First-principles data

r2SCAN gives YAg₄Au (space group F4̄3m, #216) an average volume per atom of 19.2 Å3/atom.
r2SCAN predicts that Sc₃CoAl₃Ge₂ (space group P6̄2m, #189) has an average volume per atom of 16.8 Å3/atom.
r2SCAN gives Mg₈In₃Sn₂ (space group Cmmm, #65) an average volume per atom of 25.1 Å3/atom.
r2SCAN predicts that ordered LaMg₀.₂₅Zn₀.₇₅ (space group Pmmm, #47) has an average volume per atom of 27.5 Å3/atom.
r2SCAN gives SrCaPt2Ga2 (space group P-3m1) an average volume per atom of 22.4 Å3/atom.
r2SCAN predicts that Ti4RhAg (space group P4/mmm) has an average volume per atom of 16.2 Å3/atom.
r2SCAN predicts that Pd5Ga3 (space group Cmmm) has an average volume per atom of 14.6 Å3/atom. In experiments on Pd5Ga3 (Pbam), the volume is 14.35 Å³/atom (diffraction).
r2SCAN predicts that NbO(AsO4) (space group Pnma) has an average volume per atom of 15.8 Å3/atom.
r2SCAN+rVV10 gives CsK₂BSe₃ (space group Pmmn, #59) an average volume per atom of 34.7 Å3/atom.
r2SCAN predicts that NiPt (space group Pm) has an average volume per atom of 13.3 Å3/atom.
r2SCAN predicts that Cs₄Na₃CeF₁₂ (space group Im3̄m, #229) has an average volume per atom of 18.7 Å3/atom.
r2SCAN predicts that Na3Rh2US6 (space group C2/m) has an average volume per atom of 19.2 Å3/atom.
r2SCAN predicts that CaPd5Si (space group P4/mmm) has an average volume per atom of 16.3 Å3/atom.
r2SCAN gives SrMg₂In₄Al (space group R3̄m, #166) an average volume per atom of 25.8 Å3/atom.
r2SCAN gives SrNiZn (space group C2/m, #12) an average volume per atom of 21.5 Å3/atom.
r2SCAN gives TiNb₂Sb (space group P4₂/mmc, #131) an average volume per atom of 18.2 Å3/atom.